We ran HSE06+D3 on N3Cl (space group Cmc21) and found that its calculated smallest direct gap is 3.931 eV.

We ran HISS on Al2Ga3N4P (space group Cm) ((010) in-plane biaxial strain of -1%) and found that its calculated smallest direct gap is 2.213 eV, its energy relative to the unstrained cell is 3.067 meV/atom and its mean in-plane stress, positive in tension is -4.076 GPa.

We ran HSE on Ga4InAl2N7 (space group R3m) and found that its calculated smallest direct gap is 2.994 eV.

We ran DFT-LDA on Bi2OSe2 (space group C2/m) and found that its calculated smallest direct gap is 0.793 eV.

We ran HSE on chalcopyrite BCuSe2 and found that its calculated smallest direct gap is 2.382 eV.

When Ga2Al3As5 (space group I-4m2) is calculated with M06, the calculated smallest direct gap is 2.453 eV.

When silver thiophosphate (space group P-43m) is calculated with MS2, the calculated smallest direct gap is 1.128 eV. Experimentally, Ag3PS4 (Pmn21) has an optical gap of 2.43 eV (at room temperature, by diffuse reflectance).

When rubidium hexachlorozirconate (space group R-3) ((11-20) in-plane biaxial strain of +1.2%) is calculated with HSEsol, the calculated smallest direct gap is 4.780 eV.